Ca$_2$O$_4$Zr (space group Pbam) was studied in PBEsol ΔSCF, scaled to measurement, where its estimated energy of Ce³⁺'s lowest 4f-5d absorption equals 2.80 eV.